Calculations on Pd5TlAs [P4/mmm, no. 123] with PBE yield a density of 11.36 g/cc, a decomposition energy (negative if stable) of -46 meV/atom, a cohesive energy of 3.70 eV atom⁻¹ and a Fermi-level density of states of 0.16 per eV per atom.
Calculations on Ca4Pd3Ge [Pmn2_1, no. 31] with r2SCAN yield a magnetic moment per atom of 0.0 μ_B/atom.
With DD-RSH-CAM with spin-orbit coupling, we obtain for caesium tellurite [P31m, no. 157] a calculated smallest vertical gap relative to the band gap Eg, both from DD-RSH-CAM of 0.53 eV.
With r2SCAN+U+rVV10, we obtain for MnF2·H2O [Amm2, no. 38] a calculated direct gap Eg^dir of 3.86 eV.
With r2SCAN, we obtain for CsKTe [Pnma, no. 62] a V/N of 46 Å³ per atom.
With HSE06, we obtain for Hf3Rh3BiSb2 [P3m1, no. 156] a calculated direct gap Eg^dir of 1.67 eV.
Calculations on Ba3La2Al2O7(O2)2 [I4/mmm, no. 139] with HSE06 yield a calculated direct gap Eg^dir of 3.64 eV.
Calculations on Hf2Ni2Sn [P3m1, no. 156] with r2SCAN yield an enthalpy of formation of -0.4 eV atom⁻¹.
Calculations on GaSbO4 [P21/c] with r2SCAN yield a magnetic moment per atom of 0.0 μ_B/atom.
Experiment gives Pb(SCN)Cl (Pnma) a volume of 20.74 Å³/atom (293 K, diffraction). With r2SCAN+rVV10, we obtain for Pb(SCN)Cl [Pnma, no. 62] a V/N of 20 Å³ per atom.
With PBE, we obtain for trihafnium tetranitride [P-43m, no. 215] a magnetic moment per atom of 0.0 μ_B/atom.
Calculations on Ba4NAt4Cl [I222, no. 23] with HSE06 yield a calculated direct gap Eg^dir of 2.59 eV.
Calculations on Be4SiN4 [Cmcm, no. 63] with PBE yield a V/N of 7 Å³ per atom.
When Ba2SiTe4 (P21/m) is measured, the density is 5.2 g/cm³ (monoclinic, calculated from lattice parameters, X-ray). Calculations on Ba2SiTe4 [P2_1/m, no. 11] with PBE yield a density of 5.02 g/cc, a decomposition energy (negative if stable) of -16 meV/atom and a cohesive energy of 3.65 eV atom⁻¹.
With r2SCAN+U, we obtain for Cr2O3F [Pc] a magnetic moment per atom of 0.8 μ_B/atom.
With r2SCAN, we obtain for BaNi2PtO6 [P312] a V/N of 14 Å³ per atom.
Calculations on Au4Ti5N4 [P-3m1, no. 164] with r2SCAN yield a V/N of 13 Å³ per atom.
Calculations on Mn2WF7 [P-1, no. 2] with r2SCAN+U yield a V/N of 13 Å³ per atom.
With r2SCAN, we obtain for Rb2TiVF11 [I4mm] (no spin) a V/N of 18 Å³ per atom.
With r2SCAN+rVV10, we obtain for Fr2Ac3SbPo4 [R-3m] an enthalpy of formation of -1.5 eV atom⁻¹.
With r2SCAN, we obtain for TiTc2Ge [Fm-3m, no. 225] a V/N of 14 Å³ per atom.
Calculations on Na2CuFe3O8 [C2/m, no. 12] with r2SCAN (remark: the magnetic order is undecided) yield a max. atomic moment of 3.84 μ_B and a saturation magnetisation μ_0M_s of 0.00 T.
Calculations on YbNiSi2 [Cmcm, no. 63] with r2SCAN yield a V/N of 16 Å³ per atom.
Calculations on Tl2FeS5 [C2, no. 5] with r2SCAN yield a density of 4.77 g/cc, a decomposition energy (negative if stable) of 90 meV/atom and a cohesive energy of 3.24 eV atom⁻¹.